## BiScTe3 in R3m, two-dimensional crystal, 2L
GW (G0W0 from r2SCAN) results
remark: doubtful
calculated smallest direct gap: 0.413 eV

## LiSbO3 in R-3c, (11-20) slab, 7.8 Å thick
DFT (PBEsol) results
calculated smallest direct gap: 1.102 eV

## Sc2InN3 in Pmmn, (010) slab, 9.1 Å thick
HSEsol results
calculated smallest direct gap: 2.479 eV

## RbK4F5, (110)-oriented film, ≈11-Å-thick layer, film plane {321} in the underlying cubic frame, outermost K exchanged for Tl
HISS results
calculated smallest direct gap: 6.299 eV

## ScInSe2 in R3m, (11-20) slab, 9.6 Å thick
hybrid DFT (HSE06) results
calculated smallest direct gap: 1.419 eV

## LaCuS2 in P3m1, (11-20) slab, 8.1 Å thick
hybrid DFT (HSE06) results
calculated smallest direct gap: 2.938 eV

## Pb4CdTe5 in C2/m
hybrid DFT (HSE06) results
calculated smallest direct gap: 1.181 eV

## Zn2PAt in I-42d, (110) slab, 4.2 Å thick
HSE12 results
calculated smallest direct gap: 3.430 eV

## BaPb2F5I in P4/nmm, (100) slab, 9.0 Å thick
HISS results
calculated smallest direct gap: 4.389 eV

## Rb2UO4 in I4/mmm, (100) surface, 4.3 Å film
hybrid DFT (HSE06) results
calculated smallest direct gap: 3.721 eV

## Cd5S4Se in I-4, (100) surface, 4.6 Å film
DFT-LDA results
calculated smallest direct gap: 1.757 eV

## NaGaO2 in Pna21
BEEF-vdW results
calculated smallest direct gap: 3.161 eV

## monoclinic AlNbO4
hybrid DFT (HSE06) results
calculated smallest direct gap: 5.508 eV

## Ba2MgB2S6 in C2/m
hybrid DFT (HSE06) results
calculated smallest direct gap: 2.812 eV

## Y2O3, (001)-oriented film, roughly 13 Å in thickness, outermost Y sites occupied by Lu
HISS results
calculated smallest direct gap: 4.755 eV

## Cd5Se3Te2 in R3m
HISS results
calculated smallest direct gap: 1.296 eV
measured: CdSe0.6Te0.4 (hexagonal, P63mc): band gap 1.55 eV (film, optical absorption)

## In3Al2P4As in Imm2, (100) surface, 8.1 Å film
HSE12 results
calculated smallest direct gap: 2.568 eV

## CdSnCl6 in R-3, (10-10) slab, 9.0 Å thick
hybrid DFT (HSE06) results
calculated smallest direct gap: 2.801 eV

## Hg2InSe in C2/m, (110) surface, 7.8 Å film
hybrid DFT (HSE06) results
calculated smallest direct gap: 1.062 eV

## MgSO4 in I41/amd, (110) surface, 7.0 Å film
DFT (PBEsol) results
calculated smallest direct gap: 5.095 eV

## NaClF2 in R-3m
hybrid DFT (HSE06) results
calculated smallest direct gap: 4.400 eV

## LaCuO3 in Pbcm, (010) slab, 6.3 Å thick
hybrid DFT (HSE06) results
calculated smallest direct gap: 2.508 eV

## Li2SiO3 in Cmc2_1, (110) slab, 4.7 Å thick
HSE06@PBE results
calculated smallest direct gap: 5.445 eV

## Ge2SeTe in Pmc2_1
hybrid DFT (HSE06) results
calculated smallest direct gap: 1.199 eV